compound & space group & case & method & remark & result & expt. \\
\hline
V$_6$Ni$_{16}$Ge$_7$ & Fm$\bar{3}$m & - & DFT (PBE) & - & lattice constant a 11.29 angstrom & - \\
2H-MoTe2 & P63/mmc & +1.2% uniaxial strain along [1-100] & r2SCAN+rVV10 & without LO-TO splitting & highest optical phonon frequency at Γ 292 cm⁻¹ & unstrained MoTe2 (P63/mmc): highest zone-centre phonon = 290 cm⁻¹ (micro-Raman) \\
Hf$_2$ZrSnTe$_8$ & P2/m & - & PBE+D3(BJ) & - & D$_{calc}$ 7.379 g/cc; mean nearest-neighbor separation 2.886 angstrom; lattice constant a 6.987 angstrom; b-axis lattice constant 3.902 angstrom; lattice parameter c 13.11 angstrom; lattice parameter β (conventional cell) 90.18 degrees & - \\
purple plague (AuAl$_2$) & Fm$\bar{3}$m & +1.6% uniaxial strain parallel to [001] & EAM (force field) & - & softest optical mode frequency at q = 0 (negative if unstable) 165.9 cm⁻¹ & - \\
Pb$_2$ZrGeO$_6$ & Amm2 & - & SevenNet-l3i5 (machine-learned potential) & without LO-TO splitting & highest optical phonon frequency at Γ 690 cm⁻¹ & - \\
RbKH$_4$N$_2$ & Pm & uniaxially strained by +1.5% along [100], zero transverse strain & r2SCAN meta-GGA & - & strain energy per atom 0.117 meV/atom; longitudinal stress in uniaxial tension (+) or compression (−) 0.485 GPa & - \\
MgCu2S2Se & P3m1 & - & SevenNet-0 (machine-learned potential) & - & elastic stiffness coefficient c$_{44}$ 8.59 GPa & - \\
MgLu$_2$O$_4$ & I4/mmm & - & DFT (PBEsol) & doubtful: it includes the strain energy of another functional's geometry & formation energy per atom -3.14 eV/atom & - \\
K$_2$AgFeF$_6$ & Fm$\bar{3}$m & - & LDA+U & not the ground state; doubtful & electron band mass 7.89 mₑ & - \\
lithium iron phosphate & Pnma & - & BLYP & not the ground state & maximum local spin moment 3.607 μ_B & ordered moment = 4.09 μB (olivine, orthorhombic, for Fe, quoted from earlier work) \\
Mg$_2$GeSiN$_4$ & I$\bar{4}$ & under 10 GPa pressure & PBE0@PBE & - & calculated band gap E$_g$ 5.50 eV & - \\
GeSSe & - & sheet, strained +1% along both in-plane axes & DFT (PBEsol) & without LO-TO splitting & highest optical phonon frequency at Γ 368 cm⁻¹ & - \\
ErNiSi$_4$ & Pbam & - & DFT (PBE) & - & formation energy per atom -0.24 eV/atom & - \\
In$_5$AlN$_6$ & P31m & - & DFT (PBE) & - & D$_{calc}$ 6.314 g/cc; mean nearest-neighbor separation 2.063 angstrom; lattice constant a 6.064 angstrom; lattice parameter c 5.658 angstrom; ⟨d⟩ from the In site to its 4 NNs 2.184 angstrom & - \\
Ga4Te2SeS & - & sheet, -2.4% biaxial strain in its plane & DFT-LDA & doubtful & VBM depth below vacuum 5.33 eV & - \\
manganese aluminate spinel & - & - & DFT-LDA & - & maximum local spin moment 4.694 μ_B & ordered moment = 3.7 μB (spinel, for Mn, neutron diffraction) \\